compound; space group; system; functional; remark; result; experiment
Mg6S5Se; No. 12; -; vdW-DF2; -; lowest zone-centre optic mode frequency (negative when imaginary) 119.8 cm-1; -
CaGaSn; P63/mmc; at 1 GPa; r²SCAN; -; volume 25.1 A^3/atom; -
RhInCu2; No. 25; -; optB88-vdW; doubtful: it includes the strain energy of another functional's geometry; ΔH_f 0.03 eV/atom; -
AgCu2PTe4; No. 121; -; MACE-MPA-0 (machine-learned potential); -; ΔH_f -0.04 eV/atom; -
PbO2; No. 62; (010)-plane biaxial strain: +1.5%; r²SCAN; -; "largest Pb–ligand distance in the first coordination shell 2.340 Å; strain component in the direction normal to (010) -1.095 %"; -
CuMnO2; No. 2; -; GGA-PBEsol; -; ΔH_f -1.25 eV/atom; -
spinel Co3Se4; Fd-3m; -; PET-OMat-S (machine-learned potential); -; volume 17.0 A^3/atom; Co3Se4 (C2/m): volume = 16.40 Å³/atom (diffraction)
GdYO4; No. 12; C2/m ordered phase, 64% dissimilar pairs; r²SCAN; -; net spin moment 1.17 μB per atom; -
PtNi; No. 59; uniaxial strain ∥ [001]: +2%; GGA-PBEsol; -; "a-axis lattice constant 2.667 Å; lattice parameter b 3.636 Å; cell length c 5.355 Å; ρ 16.23 g/cm³; mean NN distance 2.538 Å; minimum first-shell coordination distance d_min of Pt 2.538 Å"; -
AuZn5; No. 65; -; r²SCAN; -; "ρ 9.887 g/cm³; mean NN distance 2.696 Å; a-axis lattice constant 3.865 Å; lattice parameter b 11.84 Å; cell length c 3.845 Å; mean distance d_avg of the 12 nearest atoms from the Au site 2.768 Å"; -
Fe6InSb; P4/mmm; +3.6% biaxial strain in the (001) plane; SOGGA11; -; calculated bandgap 0.00 eV; -
Zr6B3N2; No. 12; with the lattice vectors of Zr6C3N2; r²SCAN; -; DOS within ~0.4 eV of E_F 0.375 states/eV per atom; -